1. chalcopyrite ZnSiAs2 (I-42d), at 1.5 GPa: PET-MAD-S 1.6 (machine-learned potential) mean lattice thermal conductivity at 300 K 26.44 W/(m K), lattice thermal conductivity across the c axis at 300 K 27.07 W/(m K), lattice thermal conductivity along the c axis at 300 K 25.19 W/(m K), mean lattice thermal conductivity at 300 K with a single isotope of each element 27.61 W/(m K); vs experiment: ZnSiAs2 (I-42d) at ambient pressure: thermal conductivity 14 W/(m K) (300 K), thermal conductivity 14 W/(m K) (298 K)
2. Pt2MgGa (P4/mmm), constrained to the Pt2AgGa lattice: PBEsol phonon-limited resistivity at 300 K 5.4 μΩ cm
3. CaYPt4Zn2 (P-6m2): r²SCAN resistivity from phonons at 300 K (in the basal plane) 18.62 μΩ cm, resistivity from phonons at 300 K (along c) 53.89 μΩ cm, electron-phonon coupling constant λ 0.444, electrons' mean free path at 300 K 6.898 nm
4. BaCaSn2Te4 (P2/m): PET-OMAD-S (machine-learned potential) volume 34.3 Å³/atom
5. Mg2CdI6 (C2/m): vdW-DF3-opt1 (remark: doubtful: it includes the strain energy of another functional's geometry) energy of formation -1.23 eV/atom
6. SnWO5 (Cm): PBEsol calculated band gap 0.98 eV
7. B4As3P (Cm): optB86b-vdW energy of formation -0.10 eV/atom
8. FeNi7 (Fm-3m): LDA energy of formation -0.02 eV/atom